DFT results

Calculations on BiSbSe2Te [R3m] with PBE+D3(BJ) yield a lattice constant a of 4.171 Å, a lattice constant c of 28.75 Å, a density of 7.085 g/cm³ and a mean distance to the nearest neighbour of 2.907 Å. In experiments on it, a = 4.16, c = 29.41 Å (powder XRD of crushed crystals).
Calculations on orthorhombic Ge₂Si₃ [Imm2] with DFT-PBEsol yield a lattice constant a of 3.903 Å, a lattice constant b of 19.51 Å, a lattice constant c of 5.518 Å, a density of 3.627 g/cm³ and a mean distance to the nearest neighbour of 2.372 Å.
Calculations on Ti5Cr2Cu21 [P-3m1] with DFT-PBE yield a lattice constant a of 5.356 Å and a lattice constant c of 14.98 Å.
With DFT-r2SCAN, we obtain for orthorhombic Al₄GaInAs₆ [C222] a lattice constant a of 5.750 Å, a lattice constant b of 17.19 Å, a lattice constant c of 5.751 Å, a density of 4.335 g/cm³, a mean distance to the nearest neighbour of 2.473 Å and a shortest distance from In to its first shell of neighbours of 2.609 Å.
Calculations on V4Ni4SnSi3 [P-43m] with DFT-PBE yield a lattice constant a of 5.587 Å, a density of 6.108 g/cm³ and a mean distance to the nearest neighbour of 2.375 Å.
Calculations on cubic Co₄MoNb [F-43m] (+1% uniaxial deformation along [111]) with DFT-PBEsol yield a lattice constant a of 6.591 Å, a density of 9.851 g/cm³, a mean distance to the nearest neighbour of 2.451 Å, a shortest distance from Nb to its first shell of neighbours of 2.719 Å, a longest distance from Nb to its first shell of neighbours of 2.855 Å and a mean transverse strain of -0.278 %.
With DFT-PBE, we obtain for rhombohedral Pb₂Nb₃Ta₃ [R32] (under biaxial strain of +2.4% in the (0001) plane) a lattice constant a of 7.873 Å, a lattice constant c of 8.821 Å, a density of 13.00 g/cm³, a mean distance to the nearest neighbour of 2.789 Å, a shortest distance from Pb to its first shell of neighbours of 3.015 Å and a longest distance from Pb to its first shell of neighbours of 3.034 Å.
With PBE+D3(BJ), we obtain for trigonal Zr₂S₃Se [P3m1] (under an applied pressure of 1 GPa) a lattice constant a of 3.646 Å, a lattice constant c of 11.56 Å, a density of 4.462 g/cm³, a mean distance to the nearest neighbour of 2.571 Å and a mean distance from the Zr site to its 6 nearest neighbours of 2.583 Å.
With DFT (LDA), we obtain for tetragonal Pb₂SSe [P4/mmm] (under biaxial strain of -1.2% in the (110) plane) a lattice constant a of 4.182 Å, a lattice constant c of 5.868 Å, a density of 8.500 g/cm³, a mean distance to the nearest neighbour of 2.934 Å, a shortest distance from Se to its first shell of neighbours of 2.934 Å and a longest distance from Se to its first shell of neighbours of 2.978 Å.
With DFT-PBEsol, we obtain for trigonal Co₂Ir [P-3m1] (-2.4% uniaxial deformation along [0001]) (remark: not the ground state) a lattice constant a of 2.609 Å, a lattice constant c of 5.986 Å, a density of 14.60 g/cm³, a mean distance to the nearest neighbour of 2.440 Å, a shortest distance from Ir to its first shell of neighbours of 2.562 Å and a longest distance from Ir to its first shell of neighbours of 2.609 Å.
Calculations on B31 nickel monosilicide with DFT-PBE yield a lattice constant a of 5.200 Å, a lattice constant b of 3.334 Å, a lattice constant c of 5.639 Å, a density of 5.895 g/cm³, a mean distance to the nearest neighbour of 2.289 Å and a shortest distance from Ni to another atom of 2.289 Å. Experimentally, NiSi (Pnma) has a = 5.18, b = 3.34, c = 5.62 Å (diffraction, on the paper's own axes) and a density of 5.86 g/cm³ (B31 (MnP type)).
With DFT-PBEsol, we obtain for rhombohedral FeMnO₃ [R3c] (under an applied pressure of 12 GPa) a lattice constant a of 4.639 Å, a density of 6.348 g/cm³, a mean distance to the nearest neighbour of 1.855 Å, a shortest distance from O to its first shell of neighbours of 1.851 Å, a longest distance from O to its first shell of neighbours of 1.940 Å and a change in volume of -12.28 %. In the lab, FeMnO3 (bixbyite, Ia-3) at ambient pressure shows a density of 5.032 g/cm³ (X-ray).
Calculations on K2Ni2O3F2 [C2/m] with PBE+U yield a lattice constant a of 11.58 Å, a lattice constant b of 8.307 Å, a lattice constant c of 6.437 Å and a β of the conventional cell of 92.20 °.
With DFT-PBEsol, we obtain for VNiSi [F-43m] (+3% biaxial strain in the (111) plane) a lattice constant a of 5.489 Å, a density of 5.540 g/cm³, a mean distance to the nearest neighbour of 2.327 Å, a shortest distance from V to its first shell of neighbours of 2.328 Å, a longest distance from V to its first shell of neighbours of 2.393 Å and a strain normal to the (111) plane of -2.240 %.
Calculations on NiCu [P-6m2] (-2% biaxial strain in the (0001) plane) with DFT-PBEsol (remark: doubtful) yield a lattice constant a of 2.425 Å, a lattice constant c of 20.77 Å, a density of 9.594 g/cm³, a mean distance to the nearest neighbour of 2.425 Å, a shortest distance from Cu to its first shell of neighbours of 2.425 Å and a longest distance from Cu to its first shell of neighbours of 2.549 Å.
Calculations on tetragonal IrRuGeSi [P4mm] with DFT-PBEsol yield a lattice constant a of 2.899 Å, a lattice constant c of 6.369 Å, a density of 12.22 g/cm³, a mean distance to the nearest neighbour of 2.537 Å, a shortest distance from Ru to its first shell of neighbours of 2.486 Å and a longest distance from Ru to its first shell of neighbours of 2.901 Å.